DFT results

Crystal; Space group; System; expt.; Theory; Remark; Result
GdSc2ZnN; P4/mmm, #123; at 7.5 GPa; -; PBEsol; -; ΔV/V0 -6.368 %
CeIrAl4Ga2; P4/mmm; -; -; r²SCAN; doubtful: a missing or small moment may come from starting with too little spin, or none; ΔHf -0.70 eV per atom
V4Mo3Os2; P-3m1, #164; at 8 GPa; -; PBEsol; -; volume per atom 13.5 Å3/atom
FePt2Ga; I4/mmm, #139; uniaxial strain ε = +1% along [001]; -; PET-OMat-S (machine-learned potential); -; volume per atom 14.6 Å3/atom
CBrAs; R3m, #160; -; -; HSE06+D3; -; volume per atom 33.8 Å3/atom
B2 uranium monoarsenide; -; -; -; rVV10; without LO-TO splitting; highest phonon wavenumber at q = 0 (without LO–TO splitting) 136 1/cm
NbIrCo; P63/mmc; -; -; SevenNet-l3i5 (machine-learned potential); -; "elastic constant C44 11.80 GPa; polycrystalline Poisson's ratio ν (Hill average) 0.431; polycrystalline longitudinal sound velocity 4.819 km s⁻¹; S-wave velocity of the polycrystalline material 1.677 km s⁻¹; Debye temperature derived from elastic moduli 233.7 K"
Heusler FeCo2In; Fm-3m; -; -; HISS; -; net magnetic moment μ 1.73 μB/atom
InN (indium mononitride); P42/mnm, #136; -0.5% biaxial strain parallel to (001); unstrained InN (P63mc): volume 15.39 Å³/atom (diffraction); GFN1-xTB (tight binding); -; volume per atom 18.3 Å3/atom
Ni2CuSn; Fm-3m; +1% uniaxial strain along [110]; -; r²SCAN; -; calculated energy band gap 0.00 eV
HfZrVTe6; R3, #146; -; -; SCAN+rVV10; -; "average DOS within approximately ±0.2 eV of the Fermi level 0.397 states/eV per atom; electron spin polarization in an energy window around EF 55.73 %; largest local spin magnetic moment μ_spin 2.047 μB"
TiMnTe4; C2/m, #12; +1.6% biaxial strain parallel to (100); -; HSE06; -; "average DOS within approximately ±0.2 eV of the Fermi level 0.306 states/eV per atom; electron spin polarization in an energy window around EF 51.86 %; largest local spin magnetic moment μ_spin 4.029 μB"
HfTi2Pd4Sb4; Ama2, #40; -; -; PBEsol; -; conduction-band effective mass 1.10 m0
ordered AgPdSb0.5As0.5; P4mm, #99; using the Rh2Pd2SbAs cell parameters; -; r²SCAN; -; average DOS within approximately ±0.2 eV of the Fermi level 0.365 states/eV per atom
MgHf3Pt2; P4/mmm, #123; -; -; HSE06; -; calculated energy band gap 0.00 eV
Ba2CaUO6; Fm-3m, #225; -; -; HSE06; -; calculated energy band gap 4.23 eV
B20 iron monosilicide; -; -1.5% biaxial strain parallel to (110); -; r²SCAN; -; volume per atom 10.5 Å3/atom
NbCoNi2Si5; Imm2, #44; -; -; LDA; doubtful: it includes the strain energy of another functional's geometry; ΔHf -0.49 eV per atom
CaAg2SnTe4; I-42m, #121; -; -; PET-OMAD-S (machine-learned potential); -; volume per atom 34.7 Å3/atom
PtNi3S6; R3, #146; -; -; PBEsol; -; average DOS within approximately ±0.2 eV of the Fermi level 0.543 states/eV per atom
Cs2TeCl4Br2; I4/mmm; -; -; vdW-DF3-opt1; -; conduction-band effective mass 0.47 m0
ordered W0.5Mo0.5S1.25Te0.75; P3m1, #156; uniaxial strain ε = -2.4% along [11-20]; -; r2SCAN+D3(BJ); -; volume per atom 20.0 Å3/atom
Hf2WS2Se4; P3m1, #156; uniaxial strain ε = -2.4% along [1-100]; -; rev-vdW-DF2; -; mean transverse strain ε_trans 0.626 %
Na2PbF2I4; I4/mmm; -; -; HSE06; -; "calculated minimum direct band gap 1.089 eV; hole conductivity effective mass (directional harmonic mean) 0.796 m0"